Computed values

revPBE predicts that AuSrSi3 (space group I4mm, tetragonal) has a length of lattice vector a of 4.480 Å and a c of 10.017 Å. As measured, it has a = 4.409, c = 9.947 Å. LAK predicts that ZnB12O24H10 (space group P21/c, monoclinic) has a length of lattice vector a of 11.569 Å, a b lattice parameter of 8.554 Å, a c of 8.695 Å and a ∠(a, c) of 102.58 °. r2SCANh predicts that NiHoSb (space group F-43m, cubic) has a length of lattice vector a of 6.274 Å. In experiments on it, a = 6.29 Å (diffraction). PBE0 predicts that ZnEuGeS4 (space group Fddd, orthorhombic) has a length of lattice vector a of 12.242 Å, a b lattice parameter of 20.715 Å and a c of 20.770 Å. Experimentally, it has a = 12.234, b = 20.398, c = 20.682 Å (296 K, diffraction, on the paper's own axes). r²SCAN gives AlCaSiN3 (space group Cc, monoclinic) a length of lattice vector a of 9.844 Å, a b lattice parameter of 5.647 Å and a ∠(a, c) of 90.14 °. optB86b-vdW predicts that UAl3 (space group Pm-3m) has a length of lattice vector a of 4.260 Å. Experiment gives it a = 4.287 Å (cubic). vdW-DF3-opt2 predicts that Ba-I has a length of lattice vector a of 4.892 Å. As measured, it has a = 5.01 Å (bcc, 298 K). r2SCANh predicts that GdAgGe (space group P-62m) has a length of lattice vector a of 7.185 Å and a c of 4.248 Å. As measured, GdAgGe (P-62m) has a = 7.165, c = 4.234 Å (diffraction). HSEsol gives beta-MoMgO4 a length of lattice vector a of 10.220 Å, a b lattice parameter of 9.214 Å, a c of 6.990 Å and a ∠(a, c) of 107.09 °. r²SCAN gives NaGe3P3 (space group Pmc21, orthorhombic) a length of lattice vector a of 3.633 Å, a b lattice parameter of 8.423 Å and a c of 10.448 Å. Measurements on NaGe3P3 (Pmc21) find a = 3.628, b = 8.407, c = 10.332 Å (93 K, diffraction, on the paper's own axes). r2SCAN0 predicts that V2NaO4 (space group C2/c, monoclinic) has a length of lattice vector a of 11.700 Å, a b lattice parameter of 5.790 Å, a c of 5.024 Å and a ∠(a, c) of 107.55 °. optB86b-vdW gives Nd2Te3 (space group Pnma, orthorhombic) a length of lattice vector a of 12.298 Å, a b lattice parameter of 4.400 Å and a c of 11.891 Å. Experimentally, Nd2Te3 (Pnma) has a = 12.186, b = 4.387, c = 11.869 Å (153 K, diffraction, on the paper's own axes). GGA-PBEsol predicts that orthorhombic PdS2 (space group Pbca, orthorhombic) has a length of lattice vector a of 5.449 Å, a b lattice parameter of 5.529 Å and a c of 7.513 Å. Experiment gives PdS2 (Pbca) a = 5.46, b = 5.541, c = 7.531 Å (powder, on the paper's own axes). BEEF-vdW predicts that delafossite CrPdO2 has a length of lattice vector a of 2.967 Å and a c of 18.399 Å. Experimentally, it has a = 2.923, c = 18.093 Å (delafossite, 300 K, hexagonal setting, synchrotron X-ray powder diffraction). HSEsol gives Ba2In2Se5 (space group Pbca) a length of lattice vector a of 12.203 Å, a b lattice parameter of 13.575 Å and a c of 13.127 Å. Experimentally, it has a = 12.225, b = 13.657, c = 13.182 Å (diffraction, on the paper's own axes). LAK gives jalpaite (CuAg3S2) a length of lattice vector a of 9.090 Å and a c of 11.928 Å. Measurements on CuAg3S2 (I41/amd) find a = 8.633, c = 11.743 Å (jalpaite). GGA-PBE gives Sn2Ga2S5 (space group Pna21, orthorhombic) a length of lattice vector a of 12.728 Å, a b lattice parameter of 6.408 Å and a c of 11.031 Å. Experimentally, it has a = 12.41, b = 6.22, c = 10.88 Å (diffraction, on the paper's own axes). optB88-vdW predicts that α-AlO2H has a length of lattice vector a of 9.485 Å, a b lattice parameter of 2.864 Å and a c of 4.419 Å. In the lab, AlO2H (Pnma) shows a = 9.421, b = 2.845, c = 4.401 Å (diffraction, on the paper's own axes). r2SCAN0 gives high-temperature monoclinic MoBi2O6 a length of lattice vector a of 17.235 Å, a b lattice parameter of 22.479 Å, a c of 5.599 Å and a ∠(a, c) of 90.67 °. BLYP predicts that Pb4B2O10S (space group P21/c, monoclinic) (remark: it relaxed far from the starting structure) has a length of lattice vector a of 7.165 Å, a b lattice parameter of 16.559 Å, a c of 9.974 Å and a ∠(a, c) of 109.39 °. vdW-DF-cx gives willemite-type Zn2GeO4 a length of lattice vector a of 14.279 Å and a c of 9.539 Å. In the lab, Zn2GeO4 (R-3) shows a = 14.22, c = 9.48 Å. PBE+D3 gives HfRh3 (space group Pm-3m) a length of lattice vector a of 3.908 Å. As measured, HfRh3 (Pm-3m) has a = 3.916 Å (Cu3Au type). PBE+U gives CuCrO2 (space group R-3m) a length of lattice vector a of 3.035 Å and a c of 17.102 Å. Experiment gives CuCrO2 (R-3m) a = 2.968, c = 17.002 Å (mcconnellite, powder, electric kiln fired, XRD). r²SCAN gives cadmoindite (In2CdS4) a length of lattice vector a of 10.912 Å. Measurements on it find a = 10.797 Å (spinel).